{"formula": "Cs2RbMg3H9", "sg": "R-3m", "case": "-3% uniaxial strain along [11-20]", "xc": "SevenNet-0 (machine-learned potential)", "volume [Å³/atom]": 16.2}
{"formula": "TaWNb2P4", "sg": "#42", "xc": "MS0", "volume [Å³/atom]": 15.4}
{"formula": "BeO", "sg": "#216", "xc": "PBEsol", "volume [Å³/atom]": 6.9, "experimental value": "BeO (P63mc): volume 6.90 Å³/atom (diffraction)"}
{"formula": "Ga2At3", "sg": "#141", "xc": "PET-MAD-S 1.6 (machine-learned potential)", "volume [Å³/atom]": 37.7}
{"formula": "MgHfAu2", "sg": "#225", "xc": "AM05", "volume [Å³/atom]": 18.0}
{"formula": "Ga2O3", "sg": "#194", "xc": "PET-MAD-S 1.6 (machine-learned potential)", "volume [Å³/atom]": 10.2, "experimental value": "Ga2O3 (C2/m): volume 10.44 Å³/atom (273 K, diffraction)"}
{"formula": "Mn4GaAl", "sg": "Cmmm", "xc": "r2SCAN", "volume [Å³/atom]": 11.3}
{"formula": "CaSc2HfO6", "sg": "#148", "xc": "r²SCAN+rVV10", "volume [Å³/atom]": 13.8}
{"formula": "Ti3Pt3Ge2Pb", "sg": "I-4m2", "xc": "PET-OMAD-S (machine-learned potential)", "volume [Å³/atom]": 18.3}
{"formula": "Al4P3As", "sg": "P-4m2", "xc": "r2SCAN", "volume [Å³/atom]": 21.1}
{"formula": "cubic perovskite SrFeO3", "xc": "r²SCAN+rVV10", "volume [Å³/atom]": 11.2}
{"formula": "Sr4As2HBr", "sg": "#166", "xc": "optB88-vdW", "volume [Å³/atom]": 30.4}